DFT results

CuV2N2O10 [P21/c] was studied in PBE+U, where its lattice parameter a equals 10.47 Å, its lattice constant b equals 6.056 Å, its unit-cell parameter c equals 7.089 Å and its angle between the a and c axes of the conventional cell equals 107.8 deg.

SnWO5 [Pmc21] was studied in PBEsol, where its lattice parameter a equals 3.542 Å, its lattice constant b equals 5.179 Å, its unit-cell parameter c equals 12.55 Å, its density ρ equals 5.517 g cm⁻³, its average distance from each atom to its closest neighbor equals 1.860 Å and its first-shell O bond distance (max.) equals 2.021 Å.

In2Hf2O5Se2 [I4/mmm] (at a pressure of 4 GPa) was studied in r2SCAN, where its lattice parameter a equals 3.808 Å, its unit-cell parameter c equals 25.18 Å, its density ρ equals 7.501 g cm⁻³, its average distance from each atom to its closest neighbor equals 2.225 Å and its average distance from the In site to its 4 nearest neighbors equals 2.447 Å.

InLiO [P4/mmm] ((001) in-plane biaxial strain of -0.75%) was studied in PBEsol, where its lattice parameter a equals 2.961 Å, its unit-cell parameter c equals 4.468 Å, its density ρ equals 5.841 g cm⁻³, its average distance from each atom to its closest neighbor equals 2.140 Å, its minimum distance from In to its nearest neighbors equals 2.234 Å and its first-shell In bond distance (max.) equals 2.234 Å.

Within r2SCAN, Sn2WSiO8 [R3m] is found to have a lattice parameter a of 5.829 Å, a unit-cell parameter c of 32.45 Å, a density ρ of 3.012 g cm⁻³ and an average distance from each atom to its closest neighbor of 1.756 Å.

Within LDA, B1 scandium antimonide is found to have a lattice parameter a of 5.753 Å, a density ρ of 5.816 g cm⁻³ and an average distance from each atom to its closest neighbor of 2.877 Å. As measured, it has a = 5.86 Å (rock-salt).

Li2PbSn [P4/mmm] was studied in PBE, where its lattice parameter a equals 4.967 Å, its unit-cell parameter c equals 3.502 Å, its density ρ equals 6.530 g cm⁻³ and its average distance from each atom to its closest neighbor equals 3.039 Å.

KLiBi2O6 [R32] (at 12 GPa) was studied in PBEsol, where its lattice parameter a equals 5.577 Å, its unit-cell parameter c equals 13.74 Å, its density ρ equals 7.536 g cm⁻³, its average distance from each atom to its closest neighbor equals 2.068 Å, its minimum distance from K to its nearest neighbors equals 2.376 Å and its first-shell K bond distance (max.) equals 2.376 Å.

TaNb3N4 [Pmm2] (uniaxial strain ε = +1.5% along [010]) was studied in PBE, where its lattice parameter a equals 2.904 Å, its lattice constant b equals 2.956 Å, its unit-cell parameter c equals 10.29 Å, its density ρ equals 9.689 g cm⁻³, its average distance from each atom to its closest neighbor equals 2.235 Å and its minimum distance from Ta to its nearest neighbors equals 2.230 Å.

Within rev-vdW-DF2, CuSn2SbCl8 [P4mm] is found to have a lattice parameter a of 5.235 Å, a unit-cell parameter c of 11.78 Å, a density ρ of 3.633 g cm⁻³ and an average distance from each atom to its closest neighbor of 2.595 Å.

Within PBEsol, B2 cobalt aluminide [Pm-3m] (uniaxial strain ε = +1.5% along [111]) is found to have a lattice parameter a of 2.832 Å, a density ρ of 6.284 g cm⁻³, an average distance from each atom to its closest neighbor of 2.443 Å, a minimum distance from Al to its nearest neighbors of 2.443 Å, a first-shell Al bond distance (max.) of 2.481 Å and a mean strain normal to the load axis of -0.277 %. As measured, unstrained CoAl (Pm-3m) has a = 2.86 Å. As measured, unstrained CoAl (B2, Pm-3m) has a density of 6.14 g/cm³ (from lattice parameters).

CoVO4 [Cmmm] (+1% biaxial strain in the (010) plane) was studied in PBEsol, where its lattice parameter a equals 6.222 Å, its lattice constant b equals 6.210 Å, its unit-cell parameter c equals 2.833 Å, its density ρ equals 5.275 g cm⁻³, its average distance from each atom to its closest neighbor equals 1.868 Å and its minimum distance from V to its nearest neighbors equals 1.883 Å.

Within PBE, YSbTe4 [P-6m2] (at 1.5 GPa) is found to have a lattice parameter a of 4.283 Å, a unit-cell parameter c of 12.34 Å, a density ρ of 6.111 g cm⁻³ and an average distance from each atom to its closest neighbor of 3.070 Å.

AuCu3Sn4 [P2/m] (uniaxial strain ε = +1.5% along [100]) was studied in PBEsol, where its lattice parameter a equals 5.213 Å, its lattice constant b equals 4.191 Å, its unit-cell parameter c equals 7.149 Å, its density ρ equals 9.170 g cm⁻³, its average distance from each atom to its closest neighbor equals 2.635 Å and its minimum distance from Au to its nearest neighbors equals 2.606 Å.

Within PBEsol, HfZrTi2Si4 [Pm] is found to have a lattice parameter a of 5.119 Å, a lattice constant b of 3.697 Å, a unit-cell parameter c of 6.703 Å, a density ρ of 6.254 g cm⁻³, an average distance from each atom to its closest neighbor of 2.522 Å and an angle between the a and c axes of the conventional cell of 90.10 deg.

brookite titanium dioxide [Pbca] (uniaxial strain ε = -1.5% along [010]) was studied in PBE, where its lattice parameter a equals 5.208 Å, its lattice constant b equals 9.125 Å, its unit-cell parameter c equals 5.532 Å, its density ρ equals 4.035 g cm⁻³, its average distance from each atom to its closest neighbor equals 1.885 Å and its minimum distance from Ti to its nearest neighbors equals 1.865 Å. When TiO2 (Pbca) is measured, a = 5.138 Å (single crystal, 298 K, single-crystal X-ray diffraction, on the paper's own axes). When unstrained TiO2 (brookite, Pbca) is measured, the density is 4.17 g/cm³ (theoretical density).

In2AlGaO6 [R3] ((0001) in-plane biaxial strain of -3%) was studied in PBE, where its lattice parameter a equals 5.107 Å, its unit-cell parameter c equals 14.12 Å, its density ρ equals 6.596 g cm⁻³, its average distance from each atom to its closest neighbor equals 1.948 Å, its minimum distance from Ga to its nearest neighbors equals 1.940 Å and its first-shell Ga bond distance (max.) equals 2.103 Å.

Within PBEsol, Cd4SSeTe2 [Pm] ((001) in-plane biaxial strain of -3%) is found to have a lattice parameter a of 6.984 Å, a lattice constant b of 4.268 Å, a unit-cell parameter c of 7.865 Å, a density ρ of 5.779 g cm⁻³, an average distance from each atom to its closest neighbor of 2.604 Å and a minimum distance from Te to its nearest neighbors of 2.741 Å.

HfZr2TiO8 [Pm] was studied in PBEsol, where its lattice parameter a equals 6.345 Å, its lattice constant b equals 3.945 Å, its unit-cell parameter c equals 9.463 Å, its density ρ equals 3.763 g cm⁻³, its average distance from each atom to its closest neighbor equals 1.933 Å and its angle between the a and c axes of the conventional cell equals 90.06 deg.

Co2PdNiGe4 [Pm] was studied in PBEsol, where its lattice parameter a equals 5.328 Å, its lattice constant b equals 3.403 Å, its unit-cell parameter c equals 5.998 Å, its density ρ equals 8.758 g cm⁻³, its average distance from each atom to its closest neighbor equals 2.345 Å and its angle between the a and c axes of the conventional cell equals 90.49 deg.

Within PBEsol, Ni8GeSi3 [Imm2] (at a pressure of 2 GPa) is found to have a lattice parameter a of 3.885 Å, a lattice constant b of 9.844 Å, a unit-cell parameter c of 6.736 Å, a density ρ of 8.076 g cm⁻³, an average distance from each atom to its closest neighbor of 2.305 Å and a minimum distance from Ni to its nearest neighbors of 2.215 Å.

Within PBEsol, In4Ga2PAs5 [C2] (-0.75% biaxial strain in the (001) plane) is found to have a lattice parameter a of 5.853 Å, a lattice constant b of 17.68 Å, a unit-cell parameter c of 5.947 Å, a density ρ of 5.418 g cm⁻³, an average distance from each atom to its closest neighbor of 2.516 Å and a minimum distance from As to its nearest neighbors of 2.479 Å.

Sm8NiZn3 [P63mc] was studied in PBE, where its lattice parameter a equals 10.26 Å and its unit-cell parameter c equals 7.023 Å.

AgAuO [Cmme] (at a pressure of 2.5 GPa) was studied in PBEsol, where its lattice parameter a equals 6.293 Å, its lattice constant b equals 7.702 Å, its unit-cell parameter c equals 4.086 Å, its density ρ equals 10.76 g cm⁻³, its average distance from each atom to its closest neighbor equals 2.026 Å and its average distance from the Au site to its 2 nearest neighbors equals 1.992 Å.